DFT results

Crystal; Space group; System; Method; Remark; Result; experiment
YCd2SbO6; R3; -; HSE06 hybrid DFT; -; "calculated widest band gap in the vicinity of the Fermi level 3.496 eV; calculated E_gap (HOMO-LUMO) 3.496 eV"; -
CaBi2SnO6; R3; -; HSE06 hybrid DFT; -; "calculated widest band gap in the vicinity of the Fermi level 4.340 eV; calculated E_gap (HOMO-LUMO) 4.340 eV"; -
Al4GeSiO10; Amm2; neutral H interstitial defect (H_i), periodic cell with 48 atoms; optB88-vdW; -; "calculated widest band gap in the vicinity of the Fermi level 3.857 eV; calculated E_gap (HOMO-LUMO) 0.000 eV"; -
tetragonal platinum monosulfide; -; Mg at the Pt position (MgPt), doped with 12.5% magnesium; HSE06 hybrid DFT; -; "calculated widest band gap in the vicinity of the Fermi level 1.402 eV; calculated E_gap (HOMO-LUMO) 1.402 eV"; undoped PtS (P42/mmc): band gap = 1.4 eV (powder, diffuse reflectance)
Y2ZnO4; C2/m; -; HSE06 hybrid DFT; -; "calculated widest band gap in the vicinity of the Fermi level 4.660 eV; calculated E_gap (HOMO-LUMO) 4.660 eV"; -
CrAsTe; P213; neutral Te on the As site (TeAs), periodic cell with 24 atoms; DD-r2SCANH; -; "calculated widest band gap in the vicinity of the Fermi level 0.749 eV; calculated E_gap (HOMO-LUMO) 0.000 eV; net spin magnetic moment per cell 25 μ_B; maximum site-projected spin moment 3.361 μ_B"; -
InGa3PAs3; Amm2; Al at the Ga position (AlGa) (next to 2 As and 2 P), 1 out of 12; HISS; -; "calculated widest band gap in the vicinity of the Fermi level 1.468 eV; calculated E_gap (HOMO-LUMO) 1.468 eV"; -
La2FeSnO6; R-3; -; HSE06 hybrid DFT; "not the ground state; doubtful"; calculated widest band gap in the vicinity of the Fermi level 2.993 eV; -
MgCd5Se2Te4; P3m1; -; HSE06 hybrid DFT; -; "calculated widest band gap in the vicinity of the Fermi level 1.282 eV; calculated E_gap (HOMO-LUMO) 1.282 eV"; -
CaPb2Br6; -; neutral Pb-on-Br antisite (next to 3 Pb) in a sheet, 27-atom cell; HSE06 hybrid DFT; -; "calculated widest band gap in the vicinity of the Fermi level 1.597 eV; calculated E_gap (HOMO-LUMO) 1.270 eV; net spin magnetic moment per cell 1 μ_B; maximum site-projected spin moment 0.329 μ_B"; -
monoclinic strontium orthosilicate; -; K at the Sr position (KSr) (8-fold site), 1 out of 8; PBEsol+D3(BJ); -; "calculated widest band gap in the vicinity of the Fermi level 4.275 eV; calculated E_gap (HOMO-LUMO) 0.071 eV"; -
Cd4Zn4S7Te; Pm; -; DD-r2SCANH; -; "calculated widest band gap in the vicinity of the Fermi level 1.835 eV; calculated E_gap (HOMO-LUMO) 1.835 eV"; -
LiO; P42/mnm; Mg substituting for Li, 1 in 16; HSE06 hybrid DFT; -; "calculated widest band gap in the vicinity of the Fermi level 2.572 eV; calculated E_gap (HOMO-LUMO) 2.572 eV; net spin magnetic moment per cell 1 μ_B; maximum site-projected spin moment 0.464 μ_B"; undoped LiO (P63/mmc): optical gap = 3.0 eV (powder, 295 K, UV/Vis diffuse reflectance)
SrPb3Te4; Cmmm; neutral Te vacancy (next to 5 Pb and 1 Sr), 32-atom cell; r2SCANh; -; "calculated widest band gap in the vicinity of the Fermi level 0.876 eV; calculated E_gap (HOMO-LUMO) 0.876 eV"; -
zirconium molybdate (ZrMo2O8); C2/m; W at the Mo position (WMo), 1 out of 8; DD-RSH-CAM; doubtful: the cells may differ in a second way, such as a distortion that only some of them made, so their differences needn't come from the stated change; "calculated widest band gap in the vicinity of the Fermi level 5.846 eV; calculated E_gap (HOMO-LUMO) 5.846 eV"; -
BeCdSe2; Pmc21; Br at the Se position (BrSe) (site 1 of 2), 1 out of 16; WC; -; "calculated widest band gap in the vicinity of the Fermi level 1.372 eV; calculated E_gap (HOMO-LUMO) 0.000 eV"; -